{"compound": "hexagonal LaVC₂", "space_group": "P6₃/mmc", "system": "no spin", "method": "r2SCAN", "volume [Å³ per atom]": 13.6}
{"compound": "λ-MnO₂", "method": "r2SCAN", "volume [Å³ per atom]": 10.7, "experimental value": "MnO2 (P42/mnm): volume = 9.26 Å³/atom (diffraction)"}
{"compound": "orthorhombic K₃O(N₃)", "space_group": "Cmmm", "method": "r2SCANh", "volume [Å³ per atom]": 20.0}
{"compound": "GaAlN2", "space_group": "R-3m", "method": "r2SCAN", "volume [Å³ per atom]": 8.8}
{"compound": "RuRhGaGe2", "space_group": "P-4c2", "method": "r2SCAN", "volume [Å³ per atom]": 15.3}
{"compound": "tetragonal ZnBe₂CrN₄", "space_group": "I-4", "method": "r2SCAN+rVV10", "volume [Å³ per atom]": 9.1}
{"compound": "orthorhombic Mg₂Hg", "space_group": "Pnma", "method": "PBE", "volume [Å³ per atom]": 21.6, "experimental value": "volume = 21.05 Å³/atom (diffraction)"}
{"compound": "orthorhombic CsInCrSe₃", "space_group": "Cmcm", "method": "r2SCAN+rVV10", "volume [Å³ per atom]": 30.9}
{"compound": "monoclinic LiSbS₂", "space_group": "Cm", "method": "rev-vdW-DF2", "volume [Å³ per atom]": 21.0}
{"compound": "rhombohedral CsCrH₂F₂", "space_group": "R3m", "method": "r2SCAN+rVV10", "volume [Å³ per atom]": 18.8}
{"compound": "Tl5Cd2F13", "space_group": "I4/mmm", "method": "r2SCAN", "volume [Å³ per atom]": 16.1}
{"compound": "monoclinic ordered K₀.₅Na₀.₅MnO₂", "space_group": "C2/m", "method": "r2SCAN+rVV10", "volume [Å³ per atom]": 12.4}
{"compound": "trigonal Hf₂NbN₃", "space_group": "P-3m1", "method": "r2SCAN", "volume [Å³ per atom]": 11.3}
{"compound": "hexagonal LiAlO₂", "space_group": "P6₃/mmc", "method": "r2SCAN", "volume [Å³ per atom]": 8.2, "experimental value": "LiAlO2 (P41212): volume = 10.52 Å³/atom (diffraction)"}
{"compound": "Cu3Ge3Si5As9", "space_group": "Pmm2", "method": "r2SCAN", "volume [Å³ per atom]": 21.1}
{"compound": "rhombohedral ErAl₃(BO₃)₄", "space_group": "R32", "method": "PBE", "volume [Å³ per atom]": 9.2, "experimental value": "volume = 8.99 Å³/atom (296 K, diffraction)"}